DFT results

1. fluorite-type nickel disilicide, (111) surface, slab thickness = 9.3 Å: RPBE theoretical E$_{g}$ 0.0 eV
2. GeSn2Si3N8 (Pm): r²SCAN theoretical E$_{g}$ 2.5 eV
3. Sn3SSe2 (P-3m1), (10-10) surface, 14.4 Å film: LDA theoretical E$_{g}$ 0.2 eV
4. zinc-blende GaP (F-43m): GW (G0W0@PBE) theoretical E$_{g}$ 2.0 eV; vs measured: band gap 2.26 eV (cubic, 300 K)
5. SnPb$_{4}$Se$_{4}$Te (#160), (11$\bar{2}$0) surface, slab thickness = 6.5 Å: HSE theoretical E$_{g}$ 0.8 eV; vs measured: bulk SnPb4Se4Te (alloy, Fm-3m): band gap 0.14 eV (300 K, handbook value)
6. Sn$_{2}$SiGe$_{3}$ (#8), (010) surface, d$_{slab}$ = 6.3 Å, hydrogen termination: GGA-PBE theoretical E$_{g}$ 1.3 eV
7. Hf3S3Te2Se (C2/m): LDA theoretical E$_{g}$ 0.0 eV
8. α-MoO3 (Pnma): vdW-DF2 theoretical E$_{g}$ 1.7 eV; vs measured: band gap 3.0 eV (orthorhombic layered)
9. tellurium (Te), (10$\bar{1}$1)-oriented slab, approx. thickness 10 Å, S instead of the outermost Te: HSE06+D3(BJ) theoretical E$_{g}$ 0.8 eV
10. Ga$_{2}$TlLa$_{3}$Mg$_{3}$ (#174): HSE theoretical E$_{g}$ 0.0 eV
11. B1 lead monoselenide, (110) surface, slab thickness = 13.1 Å: GGA-PBE theoretical E$_{g}$ 1.0 eV; vs measured: bulk PbSe (Fm-3m): band gap 0.27 eV (approximate)
12. WGeSi (#65), (100) surface, slab thickness = 4.7 Å: vdW-DF2 theoretical E$_{g}$ 0.0 eV
13. ScBaO$_{2}$F (#123): GGA-PBE theoretical E$_{g}$ 3.2 eV
14. TiZrSeS$_{3}$O$_{2}$, two-dimensional crystal: GGA-PBEsol theoretical E$_{g}$ 0.6 eV
15. GaAlSc$_{2}$O$_{6}$ (#146): r²SCAN+rVV10 theoretical E$_{g}$ 4.9 eV
16. α-PbO2-type GeO2 (Pbcn): GGA-PBE theoretical E$_{g}$ 1.5 eV; vs measured: GeO2 (rutile, P42/mnm): band gap 4.68 eV (10 K, optical absorption)
17. Ga2AlP3 (P3m1), (11-20) surface, 5.8 Å film: HSE06@PBE theoretical E$_{g}$ 1.1 eV
18. InAl$_{5}$N$_{6}$ (#12): GGA-PBE theoretical E$_{g}$ 3.3 eV
19. Sb$_{8}$TeSe$_{4}$S$_{7}$ (#6): HSE06@PBE theoretical E$_{g}$ 1.2 eV
20. Na$_{5}$ClBr$_{4}$ (#139): GGA-PBE theoretical E$_{g}$ 4.2 eV
21. rock-salt stannous selenide (#225): HSE (remark: doubtful: the k-points may have missed a band edge, or a crossing of bands) theoretical E$_{g}$ 0.2 eV; vs measured: SnSe (orthorhombic alpha-SnSe, Pnma): band gap 0.96 eV (single crystal, 300 K)
22. SnSiGe$_{2}$ (#156), (11$\bar{2}$0) surface, d$_{slab}$ = 8.2 Å, hydrogen termination: GGA-PBEsol theoretical E$_{g}$ 1.2 eV
23. NbTa$_{2}$HfO$_{8}$ (#44): r²SCAN theoretical E$_{g}$ 0.0 eV
24. Au$_{2}$Sc, (001)-oriented slab, approx. thickness 13 Å, Ag instead of the outermost Au: LDA (VWN) theoretical E$_{g}$ 0.0 eV